Computed values

CsKPH (space group P3m1) by MACE-MPA-0 (machine-learned potential) => formation energy -0.32 eV/atom
IrGe (space group P213, #198) by rMS-RPBEl => formation energy -0.19 eV/atom; vs experiment: IrGe (Pnma): formation enthalpy = -66.2 kJ/mol (by direct synthesis calorimetry)
Tl2PdO2 (space group Cmc21) by DFT-HSE06 (remark: doubtful: it relaxed to a cell whose proportions differ from the given one's by over 8%) => formation energy -0.52 eV/atom
MnLi5 (space group Cmmm, #65) by r2SCAN+rVV10 (remark: not the ground state) => formation energy 0.12 eV/atom
SrLuCuSe3 (space group Cmcm, #63) by OFR2 (remark: doubtful: it includes the strain energy of another functional's geometry) => formation energy -1.63 eV/atom
AgCu2AsO4 (space group Pmn21, #31) by MACE-MPA-0 (machine-learned potential) => formation energy -0.79 eV/atom
CsAuC2 (space group P4/mmm, #123) by r2SCAN+rVV10 => formation energy 0.12 eV/atom
Hf2Te2SeS7 (space group P1, #1) by HSE06+D3(BJ) => formation energy -0.92 eV/atom
SrAg5 (space group F-43m, #216) by PET-OMAD-S (machine-learned potential) => formation energy -0.14 eV/atom
Sn3GeSi (space group R3m) by DFT-PBEsol => formation energy 0.09 eV/atom
ScCoC2 (space group Amm2, #38) by DFT (LDA) => formation energy -0.43 eV/atom
Mg2NiAu (space group Fm-3m, #225) by DFT-HSE06 (remark: doubtful: it includes the strain energy of another functional's geometry) => formation energy -0.37 eV/atom
Fe2Se3 (space group R-3c) by DFT-HSE06 => formation energy 0.03 eV/atom
NbMo3Pd8 (space group C2/m, #12) by DFT-r2SCAN => formation energy -0.19 eV/atom
PbZn4SSe4 (space group R3m, #160) by MACE-MPA-0 (machine-learned potential) => formation energy -0.64 eV/atom
B2PN (space group R3m, #160) by DFT-PBEsol => formation energy -0.35 eV/atom
AcAgOSe (space group P4/nmm, #129) by MACE-MPA-0+D3(BJ) (machine-learned potential) => formation energy -2.11 eV/atom
IrLiIn2 (space group Fm-3m) by DFT-HSE06 (remark: doubtful: it includes the strain energy of another functional's geometry) => formation energy -0.42 eV/atom
Sc2Ru3In (space group Cmmm) by DFT-HSE06 => formation energy -0.53 eV/atom
AuAlS2 (space group I4/mcm, #140) by SG4 => formation energy -0.47 eV/atom
LaLuS2 (space group P4/mmm, #123) by DFT-r2SCAN => formation energy -2.16 eV/atom
Cs2AgSb (space group Cmcm) by DFT-PBEsol => formation energy -0.39 eV/atom
Cd3HgSeS2Te (space group Cm) by DFT (LDA) => formation energy -0.47 eV/atom
SrPbCl4 (space group P4/mmm, #123) by r2SCAN-L => formation energy -2.06 eV/atom